{"compound": "Bi2PPt6", "space_group": "I4/mmm", "method": "GGA-PBE", "density [g/cm³]": 16.11, "energy above competing phases [meV/atom]": 27, "cohesive energy [eV/atom]": 4.89, "states at Fermi level [per eV per atom]": 0.52}
{"compound": "InPtTi", "space_group": "F-43m", "method": "r2SCAN+rVV10", "largest atomic moment [μB]": 0.66, "magnetisation [T]": 0.20, "size of the spin polarisation at Fermi level [%]": 100, "lead of parallel spins over the best other order [meV per magnetic atom]": 40}
{"compound": "Cs2KScF6:Cr³⁺ at 8 GPa", "method": "VASP and PySCF (embedded CASSCF)", "²E level [eV]": 2.443, "Stokes shift of ⁴T2 [eV]": 0.297, "emission energy [eV]": 1.613}
{"compound": "CaPd6Y", "space_group": "P4/mmm", "method": "r²SCAN", "net magnetic moment [μB/atom]": 0.00}
{"compound": "Ba3F2Se2", "space_group": "R-3m", "system": "potassium substitutional on barium (K_Ba)", "method": "r2SCAN+rVV10, against HSE06's band edges", "defect's donor level, below the conduction-band bottom [eV]": 3.42, "defect's acceptor level, above the valence-band top [eV]": 0.67, "defect's deepest level, from the nearer band edge [eV]": 0.67}
{"compound": "CCs2F6", "space_group": "P-4", "method": "r²SCAN", "formation energy [eV/atom]": -2.35}
{"compound": "HgO2Sr", "space_group": "R-3m", "method": "r2SCAN+rVV10", "density [g/cm³]": 6.69, "energy above competing phases [meV/atom]": -131, "cohesive energy [eV/atom]": 3.97}
{"compound": "CRu2SiTh", "space_group": "Cmcm", "method": "r²SCAN", "calculated band gap [eV]": 0.00}
{"compound": "Br2FeLiY2", "space_group": "P-3m1", "method": "the learned potential PET-OMATPES, at its own relaxed structure and not DFT's", "volume in a learned potential, at its own relaxed structure [Å³ per atom]": 23.18, "formation energy in a learned potential, at its own relaxed structures [eV per atom]": -0.899, "energy above rivals in a learned potential, at its own relaxed structures [meV per atom]": 190}
{"compound": "Cu–Nb alloy (Nb content: 0.18%, crystallite size: 200 nm, grain boundary type: Σ5(100) twist)", "method": "GGA-PBE", "activation energy of the metal in the covered boundary [eV]": 1.18, "segregation energy [eV]": -0.712}
{"compound": "cubic double perovskite barium zinc tungstate", "system": "ion: H, by: interstitial, directions: 1", "method": "r2SCAN (on a learned potential's structures, which DFT didn't relax again where its forces were small, with any size correction from that potential's own relaxations)", "migration barrier for interstitial H [eV]": 0.79}
{"compound": "La6O10", "space_group": "Cm", "method": "r²SCAN", "density [g/cm³]": 6.48, "cohesive energy [eV/atom]": 6.66}
{"compound": "SnS, doped with 10^18.75 cm⁻³ Na, grown at 480 °C with anion share 1 and 10^0 bar of hydrogen", "method": "Our DFT code (r2SCAN)", "remark": "hydrogen from H2 or its compound with the anion, whichever gives it the lower chemical potential; in holes, at the solubility limit", "log10 of the doping limit per cm³": 20.45}
{"compound": "AlMg2Rh2", "space_group": "P4/mmm", "method": "r²SCAN", "volume [Å³/atom]": 15.4}
{"compound": "B2F6H2Mg", "space_group": "R-3", "method": "r²SCAN", "volume [Å³/atom]": 12.0}
{"compound": "defect chalcopyrite mercury gallium telluride", "method": "r2SCAN+rVV10", "formation energy [eV/atom]": -0.35}
{"compound": "BiSb", "space_group": "R3m", "method": "r2SCAN+rVV10", "density [g/cm³]": 8.28, "energy above competing phases [meV/atom]": -9, "cohesive energy [eV/atom]": 2.69, "states at Fermi level [per eV per atom]": 0.02, "measured": "BiSb (R-3m): density = 8.392 g/cm³ (284.15 K, specific gravity of Bi-Sb alloy)"}
{"compound": "Cs2Na6Pd", "space_group": "P-3m1", "method": "r2SCAN+rVV10", "step in the vacuum level across a free layer [eV]": 0.00, "calculated excess of a free layer's band gap over the crystal's [eV]": 0.00, "exfoliation energy [meV/Å²]": 12.3}
{"compound": "+2% strained Pt/Ru/Ir(111) at 50 °C", "method": "RPBE harmonic vibrations", "C-O stretch of atop CO [cm⁻¹]": 2059}
{"compound": "BeCuSe2Tl", "space_group": "Cmme", "method": "HSE", "calculated least direct gap [eV]": 1.58}
{"compound": "Y2Os2I", "space_group": "P-6m2", "system": "face: (0 0 1)", "method": "r2SCAN, with faces that PET-OMat relaxed and DFT didn't", "formation energy of a 5 nm particle, from slabs that a learned potential alone relaxed [eV per atom]": -0.503}
{"compound": "antifluorite disodium oxide", "method": "r²SCAN", "density [g/cm³]": 2.48, "energy above competing phases [meV/atom]": -383, "cohesive energy [eV/atom]": 3.02, "measured": "density = 2.395 g/cm³, cohesive energy = 879.04 kJ/mol (atomization enthalpy from thermochemical formation enthalpies)"}
{"compound": "Li2O10Sr2Ta3", "space_group": "I4/mmm", "system": "(001) face", "method": "r²SCAN", "surface energy [J/m2]": 0.87}
{"compound": "FNdS", "space_group": "P4/nmm", "method": "r²SCAN", "mean surface energy of the equilibrium shape [J/m²]": 0.76, "share of the equilibrium shape on its main form of face [%]": 43, "flatness of the equilibrium shape": 1.3, "elongation of the equilibrium shape": 1, "sphericity of the equilibrium shape": 0.91, "formation energy of a 5 nm particle [eV per atom]": -3.251}
{"compound": "Al6NdSrTh", "space_group": "P6mm", "method": "r²SCAN", "volume [Å³/atom]": 25.2}
{"compound": "BaPd", "space_group": "P6_3/mmc", "system": "(10-11) face", "method": "GGA-PBE", "surface energy [J/m2]": 0.59}
{"compound": "ZnTe with 20% CdTe, doped with 10^17 cm⁻³ Li, grown at 750 °C with anion share 1", "method": "VASP (PBEsol with hybrid band edges)", "log10 of the holes per cm³": 17.17, "acceptor level [eV]": 0.0457, "supersaturation [eV]": -0.761}
{"compound": "OsB (osmium monoboride)", "space_group": "P6_3/mmc", "system": "(10-11) face", "method": "GGA-PBE", "surface energy [J/m2]": 2.09}
{"compound": "BiHg4S2Cl5", "space_group": "P21", "method": "HSE06+D3", "calculated band gap [eV]": 3.31, "measured": "band gap = 2.52 eV (powder, diffuse reflectance)"}
{"compound": "Ni4Sn2Y", "space_group": "P4_2/mnm", "method": "r²SCAN", "volume [Å³/atom]": 16.2}
{"compound": "Sm2Bi4O9", "space_group": "Ibam", "method": "DFT-LDA", "density [g/cm³]": 8.73}
{"compound": "Pt2NiAl", "space_group": "P4/mmm", "method": "r²SCAN", "formation energy [eV/atom]": -0.71}